Calculated properties

Zr₂GaS₄ (P2/m)
functional: MACE-MPA-0 (machine-learned potential)
remark: without LO-TO splitting
ω_max(Γ): 297 cm^-1

RuRh₂Al₃ (P4/mmm)
functional: DFT-PBEsol
remark: without LO-TO splitting
ω_max(Γ): 397 cm^-1

IBr (P2₁/c)
functional: DFT (LDA)
remark: without LO-TO splitting
ω_max(Γ): 203 cm^-1

NaZnTeH (R3̄m)
functional: DFT-PBEsol
remark: without LO-TO splitting
ω_max(Γ): 1642 cm^-1

MgTi₂O₅ (Cmcm)
functional: DFT-r2SCAN
remark: without LO-TO splitting
ω_max(Γ): 984 cm^-1
experimental value: highest zone-centre phonon 784 cm⁻¹ (at room temperature, by Raman spectroscopy, on a powder)

Ba2Sr3Pd (Immm)
functional: DFT-HSE06
remark: without LO-TO splitting
ω_max(Γ): 128 cm^-1

CdHg₂S₂Se (Cmc2₁)
functional: DFT-r2SCAN
remark: without LO-TO splitting
ω_max(Γ): 278 cm^-1

Sr2AgSn3 (Cm)
functional: DFT-HSE06
remark: without LO-TO splitting
ω_max(Γ): 145 cm^-1

W₄Nb₃Mo (Cm), -0.75% biaxial strain parallel to (001)
functional: PET-MAD-S 1.6 (machine-learned potential)
remark: without LO-TO splitting
ω_max(Γ): 235 cm^-1

KScSe2 (R-3m)
functional: DFT-r2SCAN
remark: without LO-TO splitting
ω_max(Γ): 279 cm^-1

Ag₂HgI₄ (P4̄2m)
functional: r²SCAN+D3(BJ)-ATM
remark: without LO-TO splitting
ω_max(Γ): 122 cm^-1

PdPtSi₂ (Pmn2₁)
functional: SevenNet-l3i5 (machine-learned potential)
remark: without LO-TO splitting
ω_max(Γ): 359 cm^-1